[PBEsol+SOC] Cd2NiC10N4O8H14Cl4 (space group P-1, triclinic): net magnetization = 0.05 μ_B/atom
[r2SCAN meta-GGA] Co6NiPt (space group C2/m, monoclinic): net magnetization = 1.53 μ_B/atom
[N12] GaGe2Ni9 (space group P4/mmm, tetragonal): net magnetization = 0.02 μ_B/atom
[r2SCAN meta-GGA] As4Ca2Co3 (space group P4mm, tetragonal): net magnetization = 0.12 μ_B/atom
[TPSS] Pt2S6V (space group P-3m1, trigonal): net magnetization = 0.12 μ_B/atom
[LAK] Ba2RuHgO6 (space group Fm-3m): net magnetization = 0.20 μ_B/atom
[PBEsol+U] MnBAsO (space group Pmc21), at 12 GPa: net magnetization = 0.00 μ_B/atom
[DFT (PBEsol)] BaMnP (space group P4/nmm, tetragonal): net magnetization = 0.50 μ_B/atom
[DFT (PBEsol)] Fe2GaInRu4 (space group P4/mmm, tetragonal): net magnetization = 0.79 μ_B/atom
[r2SCAN meta-GGA] FeNi2 (space group P2/m, monoclinic), under +5.4% shear between [010] and [001]: net magnetization = 1.42 μ_B/atom; vs experiment: unstrained FeNi2 (alloy, Fm-3m): saturation moment per atom 1.444 μB (2 K, SQUID)
[MS-PBEl] Al4CoNb2 (space group Cm, monoclinic): net magnetization = 0.21 μ_B/atom
[HSE06+D3(BJ)] S8SnV2W (space group P2/m, monoclinic) (remark: doubtful: the cell isn't fully relaxed): net magnetization = 0.21 μ_B/atom